Compound; Space group; Case; Theory; Remark; Result; experimental value
Al10FeCr; P312; -; r²SCAN; -; heat of formation -0.06 eV/atom; -
Ni3BiO6; Pc; -; r2SCAN+U+rVV10; the magnetic order is undecided; "largest local moment 1.66 Bohr magnetons; magnetization 0.00 T; magnetic energy difference ΔE = E_other − EFM (lowest-energy other order) -9 meV per magnetic atom"; -
FeMn2NaO4; Pmn2_1; -; r2SCAN+U; -; theoretical smallest direct band-gap energy Eg,dir 1.62 eV; -
Fe3MnSi4; R3; -; r²SCAN; -; "mass per unit volume 6.25 g/cm³; formation energy with respect to competing phases 24 meV per atom; cohesive energy (E_coh) 4.77 eV/atom; DOS(EF) 0.53 per eV per atom"; -
Al3InO6; Pbcn; -; r²SCAN; -; heat of formation -2.86 eV/atom; -
NbSiO4; C2; -; r²SCAN; -; heat of formation -2.87 eV/atom; -
SrPb3Fe4O16B4; Pm; -; r2SCAN+U+rVV10; -; heat of formation -2.12 eV/atom; -
rhombohedral LiTi2P3O12; -; (01-12)-oriented surface; r²SCAN; may be polar; γ_surf 0.90 J m⁻²; -
FeKO2; P31c; -; HSE; -; theoretical smallest direct band-gap energy Eg,dir 3.65 eV; -
LaAlGeS5; P21/c; -; r2SCAN+rVV10; -; heat of formation -1.31 eV/atom; -
PtFe3; P4/mbm; -; r²SCAN; -; net magnetic moment μ 2.33 Bohr magnetons per atom; PtFe3 (Cu3Au (L1_2) type, ordered, Pm-3m): saturation moment per atom 2.2 μB (extrapolated to 0 K, magnetization)
MoCaO3; Pbcm; -; vdW-DF3-opt2; -; volume 11.8 Å³ per atom; MoCaO3 (Pnma): volume 11.84 Å³/atom (diffraction)
Ba2Ru2ZnSb4; P-1; -; r²SCAN; -; heat of formation -0.61 eV/atom; -
Sc3CuO6; Imma; -; r²SCAN; -; volume 11.5 Å³ per atom; -
Cu3Au-type Pt3Hf; -; -; r²SCAN; -; net magnetic moment μ 0.00 Bohr magnetons per atom; -
Pt2Sc5; C2/c; -; r²SCAN; -; heat of formation -0.86 eV/atom; -
RuCrLaSrO6; P2_1; -; r²SCAN; -; bulk modulus K 185 GPa; -
RuPoBr6; P-31c; -; r2SCAN+rVV10; -; heat of formation -0.41 eV/atom; -
Pt3Fe13; Amm2; -; r²SCAN; -; net magnetic moment μ 2.40 Bohr magnetons per atom; -
NH4CdCl3-type PbRbI3; -; -; r2SCAN+rVV10; -; theoretical smallest direct band-gap energy Eg,dir 2.17 eV; -
ZrTiO4; C2/m; -; HSE; -; theoretical smallest direct band-gap energy Eg,dir 5.02 eV; ZrTiO4 (alloy, Pbcn): band gap 3.65 eV (diffuse reflectance at room temperature)
MgMnFeS3; P3m1; -; r2SCAN+rVV10; -; theoretical smallest direct band-gap energy Eg,dir 0.71 eV; -
Al2Mn3Si4; Cmcm; -; r²SCAN; -; net magnetic moment μ 0.00 Bohr magnetons per atom; -
MnY3O6; P-1; -; r2SCAN+U; -; heat of formation -3.46 eV/atom; -
Cu3Ni9Ge10Si2; Pm; -; GGA-PBEsol; -; heat of formation -0.27 eV/atom; -
Mn3Se2S; P6_3/mmc; -; r2SCAN+rVV10; -; heat of formation -0.98 eV/atom; -
RbBC8; Pm; -; HSE; -; theoretical band-gap energy 0.54 eV; -
CrVO4-type VFeO4; -; -; r2SCAN+U; -; "modulus of elasticity in shear 57 GPa; modulus of elasticity 143 GPa"; -
FeSi2B12; Pnma; -; r²SCAN; -; theoretical band-gap energy 0.43 eV; -
BaZr2O5; Cmmm; -; HSE; -; theoretical band-gap energy 4.33 eV; -
Mn3ScP3; P2_1/m; -; r2SCAN+rVV10; -; heat of formation -0.65 eV/atom; -
As2S5; Fdd2; -; HSE; -; theoretical band-gap energy 2.99 eV; As2S5 (amorphous): optical gap 2.2 eV (optical absorption edge)